| compound | space group | case | functional | remark | result | measured |
|---|---|---|---|---|---|---|
| ScAl3N4 | P3m1, #156 | - | DD-r2SCANH | - | theoretical smallest direct gap 4.787 eV | - |
| LiHg2BSe4 | I-4, #82 | - | PET-MAD-S 1.6 (machine-learned potential) | - | volume 23.1 Å³ per atom | - |
| TiZn2Sn | P4/mmm, #123 | - | r2SCAN-L | - | formation energy -0.17 eV per atom | - |
| YPdAs | P6_3mc, #186 | - | r2SCAN+rVV10 | - | density of states within about 0.2 eV of the Fermi level 0.275 states/eV per atom | - |
| Rb2Cd2F4BrCl | I4mm, #107 | at 0.5 gigapascals | DFT (PBEsol) | - | lowest optical phonon at the zone centre (negative if imaginary) 56.23 cm⁻¹; mean electronic relative permittivity 2.641; long-wavelength refractive index (mean over directions) 1.625; birefringence (extraordinary less ordinary index) 0.060 | - |
| TiRh5 | Cmmm, #65 | at 15 gigapascals | HSE06 hybrid DFT | - | lowest optical phonon at the zone centre (negative if imaginary) 151.6 cm⁻¹ | - |
| ZnAsS | Pmn2_1, #31 | - | r2SCAN+rVV10 | - | density of states within about 0.2 eV of the Fermi level 0.298 states/eV per atom | - |
| Al2B3P5 | Imm2 | - | DFT (PBEsol) | - | formation energy -0.31 eV per atom | - |
| Sr2AuP | R3m, #160 | - | DFT (PBEsol) | - | shear modulus (Hill average) 16.78 GPa; Young's modulus (Hill average) 43.31 GPa; energy relative to the Fm-3m structure 84.01 meV/atom; Poisson's ratio (Hill average) 0.290; longitudinal speed of sound in a polycrystal 3.213 km/s | - |
| CdHg3O4 | Pm, #6 | (010)-plane biaxial strain: -1% | optB86b-vdW | - | volume 15.5 Å³ per atom | - |
| Mg5PdIn | P4/mmm, #123 | - | SG4 | without LO-TO splitting | highest zone-center phonon frequency 271 cm⁻¹ | - |
| TaAg3Zn2 | P4/mmm | - | r2SCAN meta-GGA | - | resistivity at 300 K 11.2 μΩ cm | - |
| Sc2ZrN3 | Immm, #71 | uniaxially strained by -1.5% along [010], zero transverse strain | r2SCAN meta-GGA | - | density of states within about 0.2 eV of the Fermi level 0.183 states/eV per atom; energy relative to the unstrained cell 4.099 meV/atom; uniaxial stress, positive in tension -7.850 GPa | - |
| SrPbV2O8 | P-3, #147 | - | DFT (PBEsol) | - | lowest optical phonon at the zone centre (negative if imaginary) -63.95 cm⁻¹; mean electronic relative permittivity 4.090; long-wavelength refractive index (mean over directions) 2.022; birefringence (extraordinary less ordinary index) -0.068 | - |
| NaZn2GaO4 | I-42m | +1% biaxial strain in the (110) plane | DFT (PBEsol) | - | energy relative to the unstrained cell 1.174 meV/atom; mean in-plane stress, positive in tension 1.551 GPa | - |
| BaAs2Te4 | R-3m, #166 | - | DFT-LDA | - | shear modulus (Hill average) 28.76 GPa; Young's modulus (Hill average) 72.81 GPa; elastic constant C11 85.06 GPa; elastic constant C12 21.90 GPa; elastic constant C13 42.65 GPa; elastic constant C33 85.51 GPa | - |
| Sr4AsP | Cmcm | - | OFR2 | - | formation energy -0.91 eV per atom | - |
| antiperovskite Ni3InC | - | - | SevenNet-l3i5 (machine-learned potential) | - | longitudinal speed of sound in a polycrystal 5.448 km/s; transverse speed of sound in a polycrystal 2.419 km/s; elastic Debye temperature 359.4 K | - |
| In2S3 | Imm2 | -1% uniaxial strain along [100] | HSE06 hybrid DFT | - | theoretical smallest direct gap 1.953 eV | unstrained In2S3 (β, I41/amd): smallest direct gap 2.03 eV (300 K, optical) |
| L12 Pt3Ag | - | - | MN12-L | - | mean Fermi velocity 4.490 10⁵ m/s | - |
| Ba3BPO3 | P63/mmc | - | DFT (PBEsol) | - | highest zone-centre vibration of the computed cell 1190 cm⁻¹ | - |
| NaZnAsO4 (sodium zinc arsenate) | I-4, #82 | uniaxial [100] strain of -2% | r2SCAN meta-GGA | without LO-TO splitting | highest zone-center phonon frequency 841 cm⁻¹ | - |
| delafossite RhPdO2 | - | uniaxial [11-20] strain of -3% | OFR2 | - | density of states within about 0.2 eV of the Fermi level 0.158 states/eV per atom; mean Fermi velocity 5.522 10⁵ m/s; energy relative to the unstrained cell 4.818 meV/atom; uniaxial stress, positive in tension -4.397 GPa | - |
| PtCo3Al4 | P4/mmm, #123 | - | r2SCAN meta-GGA | - | density 8.262 g/cm³; mean distance to the nearest neighbour 2.480 Å; lattice constant a 2.801 Å; lattice constant c 12.29 Å; mean distance from the Pt site to its 14 nearest neighbours 2.799 Å | - |
| MgLaAg2Zn2 | P-3m1 | - | r2SCAN+D3(BJ) | - | volume 20.4 Å³ per atom | - |
| ZrIrCuZn | I-4m2 | on the lattice of ZrIrPtZn | vdW-DF-cx | - | theoretical band gap 0.00 eV | - |
| VAu4 | I4/mmm, #139 | - | HSE06 hybrid DFT | - | volume 16.6 Å³ per atom | - |
| CaMgTe2 | R-3m, #166 | (0001)-plane biaxial strain: -3.6% | MACE-MPA-0 (machine-learned potential) | - | energy relative to the unstrained cell 21.34 meV/atom; mean in-plane stress, positive in tension -3.375 GPa | - |
| Hf4AgGaN2 | P-6m2 | - | OFR2 | - | theoretical band gap 0.00 eV | - |
| In3AlN2SbP | Cm, #8 | - | PET-OMAD-S (machine-learned potential) | without LO-TO splitting | highest zone-center phonon frequency 649 cm⁻¹ | - |
| Hg2SnSiAs4 | I-4 | -1% biaxial strain in the (001) plane | DFT (PBEsol) | - | energy relative to the unstrained cell 1.202 meV/atom; mean in-plane stress, positive in tension -0.730 GPa | - |
| NbSiAs | P4/nmm, #129 | (110)-plane biaxial strain: -2% | HSE06 hybrid DFT | - | volume 15.4 Å³ per atom | unstrained NbSiAs (P4/nmm): volume 16.04 Å³/atom (diffraction) |